DFT results

Sr4PSe2Cl in I4/mmm / HSE06 hybrid DFT / theoretical least direct gap 2.03 eV / theoretical band gap with spin-orbit coupling 2.00 eV
tetragonal Ti2CuGa in P4/mmm, no. 123 / r2SCAN meta-GGA / mean interband ε2 from 800 to 2500 nm 30
tetragonal Y7Pd2Zn in P4/mbm, no. 127 / r2SCAN meta-GGA / magnetisation 0.056 T / spin polarisation at Fermi level 12 %
cubic AgSc2S4 in Fd-3m, no. 227 / r2SCAN meta-GGA / interband ε2 (0.5 eV) 30 / interband ε2 (0.75 eV) 12 / interband ε2 (1 eV) 4.7 / interband ε2 (1.25 eV) 2.5 / interband ε2 (1.5 eV) 1.4 / interband ε2 (2 eV) 1.2
Sc2MnAuC in P4/mmm / r2SCAN meta-GGA / volume 16.0 Å³ per atom
monoclinic Sr2PaScAs4 in P2/m, no. 10 / r2SCAN+rVV10 / mean Bader charge (Sr) 1.41 e / mean Bader charge (Pa) 1.92 e / mean Bader charge (Sc) 1.71 e / mean Bader charge (As) -1.61 e
hexagonal SrCuAu in P-6m2, no. 187 / r2SCAN meta-GGA / unscreened plasma energy of free electrons 5.13 eV / least unscreened plasma energy over polarisations 4.08 eV / lowest plasmon 7.73 eV / plasmonic quality −ε1/ε2 at 633 nm 0.37 / sunlight absorbed by an opaque piece 42 % / daylight through a 10 nm film 42 %
Ba2CuTe2F2 in P-4m2 / r2SCAN+rVV10 / interband ε2 (0.5 eV) 1.4 / interband ε2 (0.75 eV) 0.28 / interband ε2 (1 eV) 0.04 / interband ε2 (1.25 eV) 0.48 / interband ε2 (1.5 eV) 1.8 / interband ε2 (2 eV) 2.3
BaPt3Al2 in P6/mmm / r2SCAN meta-GGA / states at Fermi level with spin-orbit coupling 0.34 per eV per atom
orthorhombic WB2 in Pmmn, no. 59 / r2SCAN meta-GGA / bulk modulus 321 GPa [experimental value: WB2 (P63/mmc): bulk modulus = 349 GPa (powder, ultrasonic)]
NpTaO6 in C2/m / r2SCAN shifted to the HSE06 gap / refractive index at 589 nm (nearly perpendicular to the bc plane) 2.54 / refractive index at 589 nm (at 4° from c) 2.56 / refractive index at 589 nm (along b) 2.57
monoclinic La2AuSi in P2_1/m, no. 11 / r2SCAN meta-GGA / states at the Fermi level per eV per atom of its element (La 5d) 1.50 / states at the Fermi level per eV per atom of its element (La 4f) 0.12 / states at the Fermi level per eV per atom of its element (Au 5d) 0.10 / states at the Fermi level per eV per atom of its element (Si 3p) 0.43
hexagonal YAuAl in P-6m2, no. 187 / r2SCAN meta-GGA / interband ε2 (0.5 eV) 38 / interband ε2 (0.75 eV) 56 / interband ε2 (1 eV) 46 / interband ε2 (1.25 eV) 18 / interband ε2 (1.5 eV) 14 / interband ε2 (2 eV) 15
tetragonal CsRb2Au3 in P4/mmm, no. 123 / r2SCAN meta-GGA / electron mass (in the ab plane) 0.23 m_e / electron mass (along c) 0.41 m_e
monoclinic Cs2CdO2 in C2/m, no. 12 / r2SCAN + spin-orbit coupling / r2SCAN gap with the coupling 1.90 eV
monoclinic HgV2Cl4 in C2/m, no. 12 / r2SCAN+U+rVV10 shifted to the HSE06 gap / refractive index at 589 nm (nearly perpendicular to the bc plane) 1.88 / refractive index at 589 nm (at 7° from c) 1.90 / refractive index at 589 nm (along b) 2.09
monoclinic RbKCuAs in P2_1/m, no. 11 / HSE06 hybrid DFT / theoretical band gap 1.86 eV
triclinic C3H5NS2 in P-1, no. 2 / r2SCAN+rVV10 / mean Bader basin volume (C) 8.5 Å³ / mean Bader basin volume (H) 5.5 Å³ / mean Bader basin volume (N) 13.2 Å³ / mean Bader basin volume (S) 26.5 Å³
triclinic HI8 in P-1, no. 2 / r2SCAN+rVV10 / nearest neighbours (H–I) 1.93 Å / nearest neighbours (I–I) 2.89 Å
cubic VMnFeRu in F-43m, no. 216 / r2SCAN meta-GGA / electrons per atom (filled shells, Ru 4d) 7.4 / band centre from the Fermi level (filled shells, Ru 4d) -3.08 eV
Y12Cu5In in Immm / r2SCAN meta-GGA / width of hyperbolic range 0.00 eV / mean interband ε2 from 800 to 2500 nm 40
rhombohedral RbTlPb2I6 in R3, no. 146 / r2SCAN+rVV10 / field gradient Vzz (Rb) 1.98 ×10²¹ V/m² / field gradient's asymmetry (Rb) 0.00 / quadrupole coupling size (Rb) 6.38 MHz / highest NQR line (Rb) 3.19 MHz / field gradient Vzz (Tl) 3.05 ×10²¹ V/m² / field gradient's asymmetry (Tl) 0.00
tetragonal Ir3PdAl4 in P4/mmm, no. 123 / r2SCAN meta-GGA / theoretical band gap with spin-orbit coupling 0.00 eV
monoclinic Co4(C2O4)(PO4)2·2H2O in P2_1/c, no. 14 / r2SCAN+U+rVV10 / mean electron effective mass 13.00 electron masses